- Pb3Hg5S6Se2 (space group P3m1), at the lattice parameters of Cd3Hg5S6Se2: HISS computed smallest direct gap 0.917 eV
- CaGeS2 (space group Pm), at the lattice parameters of CaGeSe2: evGW0@PBEsol computed smallest direct gap 1.381 eV
- CsClF6 (space group R-3), biaxially strained by +1.6% in the (0001) plane, cell otherwise fixed: r2SCAN computed smallest direct gap 3.713 eV
- alpha-gallium oxide (space group R-3c), biaxially strained by +3% in the (10-10) plane, cell otherwise fixed: HSEsol computed smallest direct gap 3.932 eV; vs measured: unstrained Ga2O3 (α (corundum), R-3c): smallest direct gap = 5.3 eV
- AlGeP (space group P3m1), at the lattice parameters of AlSiP: HISS+SOC computed smallest direct gap 2.260 eV
- CuSn2GaO4 (space group C2/m), uniaxial strain ε = +2% along [001]: PBEsol computed smallest direct gap 1.211 eV
- CsRbCd2P2 (space group P4mm), (001)-plane biaxial strain: +0.8%: HSE06 computed smallest direct gap 1.236 eV, energy relative to the unstrained cell 0.702 meV/atom, mean in-plane stress, positive in tension 0.475 GPa
- NaScBi2O6 (space group R3): r²SCAN+D3(BJ)-ATM computed smallest direct gap 1.128 eV
- 2H-tungsten diselenide, (0001)-plane biaxial strain: +1.5%: HSE06 computed smallest direct gap 1.738 eV; vs measured: unstrained WSe2 (2H, P63/mmc): smallest direct gap = 1.71 eV (77 K, A exciton transition energy, exciton binding not added)
- Ag3TiF7 (space group R3m), uniaxial strain ε = +1% along [11-20]: HSE06 computed smallest direct gap 3.458 eV
- Ge3Si11 (space group R3m): PBE0 computed smallest direct gap 2.568 eV
- 6H-cadmium iodide (space group P3m1): LDA computed smallest direct gap 2.210 eV; vs measured: CdI2 (P63mc): smallest direct gap = 3.8 eV (at an unstated temperature, by optical reflectivity, on a single crystal)
- Ga4AlP4As (space group I-4m2): AM05 computed smallest direct gap 1.387 eV
- KTaO3 (potassium tantalate) (space group Pm-3m), initial space group P4mm: HSE06 computed smallest direct gap 3.653 eV; vs measured: smallest direct gap = 4.15 eV (295 K, spectroscopic ellipsometry)
- Sn2TiO4 (space group P-3m1): CAM-B3LYP computed smallest direct gap 5.690 eV, shear modulus (Hill average) 24.16 GPa, Young's modulus (Hill average) 65.61 GPa, elastic constant C11 86.70 GPa, elastic constant C12 56.68 GPa, elastic constant C13 65.91 GPa; vs measured: Sn2TiO4 (P42/mbc): band gap = 1.5 eV (powder, surface photovoltage spectroscopy)
- rhombohedral BaTiO3 (space group R3m), +2.4% biaxial strain in the (0001) plane: r2SCAN computed smallest direct gap 3.466 eV; vs measured: unstrained BaTiO3 (tetragonal, P4mm): smallest direct gap = 3.13 eV (single crystal, 298 K, from k^2 extrapolation, optical absorption edge)
- ordered In0.5Al0.5P (space group I-42d), (001)-plane biaxial strain: -3%: HISS+SOC computed smallest direct gap 2.716 eV, energy relative to the unstrained cell 17.03 meV/atom, mean in-plane stress, positive in tension -4.156 GPa; vs measured: In0.5Al0.5P (zincblende random alloy, F-43m): smallest direct gap = 2.6 eV (film, low-temperature optical absorption)
- Cs4RbCuO2Te (space group P4/mmm), shear strain of +3.38% between the [110] and [001] directions: HISS computed smallest direct gap 2.474 eV, energy relative to the unstrained cell 0.732 meV/atom, shear stress 0.191 GPa
- GeSi3 (space group Pmma), -1% uniaxial strain along [100]: HSE06 computed smallest direct gap 1.121 eV
- TiAuIn (space group F-43m), (001)-plane biaxial strain: +2%: WC computed smallest direct gap 0.564 eV
- SnS2 (space group Fd-3m), -1.2% uniaxial strain along [001]: LDA computed smallest direct gap 0.983 eV; vs measured: unstrained SnS2 (CdI2 type (C6), P-3m1): smallest direct gap = 2.88 eV (direct transition, optical absorption)
- WMoSe4 (space group Cm): HISS computed smallest direct gap 1.891 eV; vs measured: WMoSe4 (alloy, P63/mmc): smallest direct gap = 1.56 eV (optical absorption at room temperature)
- BaCuBSe3 (space group C2/m), under an applied pressure of 6 GPa: HSE06 computed smallest direct gap 1.375 eV
- Na3Ag3Sb2 (space group R-3m), +2% [0001] uniaxial strain, lateral dimensions fixed: HSE06 computed smallest direct gap 1.109 eV, energy relative to the unstrained cell 1.408 meV/atom, uniaxial stress, positive in tension 0.832 GPa